1. ordered Cs$_{0.25}$Rb$_{0.75}$Cl$_{2}$ (Cm, monoclinic), keeping the CsRb$_{3}$Br$_{8}$ lattice: PBEsol (remark: without LO-TO splitting) highest-frequency Γ mode without LO–TO splitting 326 cm⁻¹
2. FeNb$_{5}$ (P4/mmm, tetragonal), biaxial ε$_{∥}$ = -0.8%, (001) plane: MACE-MPA-0 (machine-learned potential) (remark: without LO-TO splitting) highest-frequency Γ mode without LO–TO splitting 241 cm⁻¹
3. Se$_{3}$Y$_{2}$ (C2/m, monoclinic), biaxial ε$_{∥}$ = -1.5%, (001) plane: HSE06 (remark: without LO-TO splitting) highest-frequency Γ mode without LO–TO splitting 232 cm⁻¹
4. Al$_{4}$As$_{3}$BSb$_{2}$ (R3m, rhombohedral): PBEsol (remark: without LO-TO splitting) highest-frequency Γ mode without LO–TO splitting 596 cm⁻¹
5. ReIr5 (Cmmm), +3% biaxial strain in the (001) plane, other dimensions held: HSE06 (remark: without LO-TO splitting) highest-frequency Γ mode without LO–TO splitting 194 cm⁻¹
6. ordered Rb$_{0.5}$K$_{2.5}$P (P3m1, trigonal): LDA (remark: without LO-TO splitting) highest-frequency Γ mode without LO–TO splitting 177 cm⁻¹
7. LiN$_{3}$ (I4/mcm, tetragonal): r2SCAN (remark: without LO-TO splitting) highest-frequency Γ mode without LO–TO splitting 2136 cm⁻¹ [measured: LiN3 (C2/m): highest zone-centre phonon 2092 cm⁻¹ (infrared-active asymmetric azide stretch)]
8. Sn2Se3 (R-3m): rVV10 (remark: without LO-TO splitting) highest-frequency Γ mode without LO–TO splitting 186 cm⁻¹
9. CoIn$_{2}$Pd (Fm$\bar{3}$m, cubic): PBEsol (remark: without LO-TO splitting) highest-frequency Γ mode without LO–TO splitting 168 cm⁻¹
10. In$_{2}$Ir (C2/m, monoclinic): r2SCAN (remark: without LO-TO splitting) highest-frequency Γ mode without LO–TO splitting 187 cm⁻¹
11. SnTe$_{3}$ (P4/mmm, tetragonal): LDA (remark: without LO-TO splitting) highest-frequency Γ mode without LO–TO splitting 151 cm⁻¹
12. F$_{3}$Ge$_{3}$O$_{4}$P (P1, triclinic): PBEsol (remark: without LO-TO splitting) highest-frequency Γ mode without LO–TO splitting 1039 cm⁻¹
13. CHfNTi (R3m, rhombohedral), external pressure of 7.5 GPa: HSE06 (remark: without LO-TO splitting) highest-frequency Γ mode without LO–TO splitting 723 cm⁻¹
14. hexagonal MgCu3B (#194): PBEsol (remark: without LO-TO splitting) highest-frequency Γ mode without LO–TO splitting 570 cm⁻¹
15. AlSb, biaxial ε$_{∥}$ = +0.75%, (110) plane: PBEsol (remark: without LO-TO splitting) highest-frequency Γ mode without LO–TO splitting 309 cm⁻¹ [measured: unstrained AlSb (F-43m): highest zone-centre phonon 319 cm⁻¹ (infrared reststrahlen reflectivity)]
16. Ga$_{3}$In$_{3}$Lu$_{2}$N$_{8}$ (P3m1, trigonal): PET-MAD-S 1.6 (machine-learned potential) (remark: without LO-TO splitting) highest-frequency Γ mode without LO–TO splitting 692 cm⁻¹
17. Cd$_{2}$PbSeTe$_{2}$ (Cm, monoclinic): PBEsol (remark: without LO-TO splitting) highest-frequency Γ mode without LO–TO splitting 180 cm⁻¹
18. Al$_{2}$AsIn$_{2}$P$_{3}$ (P$\bar{4}$m2, tetragonal): PET-OMAD-S (machine-learned potential) (remark: without LO-TO splitting) highest-frequency Γ mode without LO–TO splitting 412 cm⁻¹
19. CaH2 (Fm-3m): r2SCAN (remark: without LO-TO splitting) highest-frequency Γ mode without LO–TO splitting 972 cm⁻¹
20. S (Cmme, orthorhombic), external pressure of 1 GPa: r2SCAN+D3(BJ) (remark: without LO-TO splitting) highest-frequency Γ mode without LO–TO splitting 753 cm⁻¹ [measured: S (orthorhombic (rhombic), Fddd) at ambient pressure: highest zone-centre phonon 477 cm⁻¹ (100 K, Raman-active Ag internal mode, Raman scattering)]
21. spinel CdGa$_{2}$O$_{4}$ (Fd$\bar{3}$m, cubic): r2SCAN (remark: without LO-TO splitting) highest-frequency Γ mode without LO–TO splitting 720 cm⁻¹
22. Mg3CdSSeTe2 (Cm), at 4 GPa: r2SCAN (remark: without LO-TO splitting) highest-frequency Γ mode without LO–TO splitting 355 cm⁻¹
23. Cu$_{3}$Mo (Fm$\bar{3}$m, cubic): EAM (force field) (remark: without LO-TO splitting) highest-frequency Γ mode without LO–TO splitting 222 cm⁻¹
24. Al$_{2}$CoY (Cmcm, orthorhombic), +1% [100] uniaxial strain: PBEsol (remark: without LO-TO splitting) highest-frequency Γ mode without LO–TO splitting 349 cm⁻¹